When LuN (Fm-3m) is measured, the smallest direct gap is 1.55 eV (optical absorption edge). HSE06 hybrid DFT predicts that LuN (Fm-3m) has a calculated min. direct gap of 1.63 eV.
As measured, FeS2 (Pa-3) has an electronic permittivity of 19.8 (298 K). r2SCAN meta-GGA gives iron pyrite (FeS2) a high-frequency dielectric constant of 15.1.
r2SCAN meta-GGA gives Nb2Mn4O9 (P-3c1) an atomization energy per atom of 5.86 eV/atom.
When SrSiO3 (C2/c) is measured, the volume is 14.87 Å³/atom (293 K, diffraction). BEEF-vdW predicts that α-SrSiO3 has a mean atomic volume of 15.5 Å³ per atom.
RPA predicts that celestite (SrSO4) (at the r²SCAN equilibrium geometry) has an atomization energy per atom of 4.77 eV/atom.
Experiment gives In2Li2GeS6 (Cc) a = 12.165, b = 7.084, c = 12.131 Å (single crystal, 296 K, single-crystal diffraction, on the paper's own axes). r2SCAN+D3 gives In2Li2GeS6 (Cc) a cell length a of 12.196 Å, a lattice parameter b of 7.063 Å, a c-axis length of 12.154 Å and a ∠(a, c) of 110.29 degrees.
PBE+D3 gives EuCd2P2 (P-3m1) a ΔHf of -0.65 eV/atom.
As measured, Cs2AgBiBr6 (Fm-3m) has a highest zone-centre phonon of 175 cm⁻¹ (single crystal, Raman spectroscopy at 532 nm). vdW-DF3-opt2 predicts that Cs2AgBiBr6 (Fm-3m) (remark: without LO-TO splitting) has an ω_max(Γ) of 176 cm-1.
Measurements on K2CdC4N4 (Fd-3m) find a volume of 24.06 Å³/atom (diffraction). MS2 predicts that cyanospinel K2CdC4N4 has a mean atomic volume of 24.4 Å³ per atom.
PBEsol+U, on the crystal relaxed again in that, with a U of 2.8 eV on Cr gives spinel Cr2CdO4 (remark: the highest polar mode's) a νTO(Γ) of 586 cm-1.
RPBE gives orthorhombic SnCd2O4 a ΔHf of -1.16 eV/atom.
In the lab, WSe2 (P63/mmc) shows a volume of 20.26 Å³/atom (diffraction). revPBE+D3 predicts that 2H-WSe2 has a mean atomic volume of 19.1 Å³ per atom.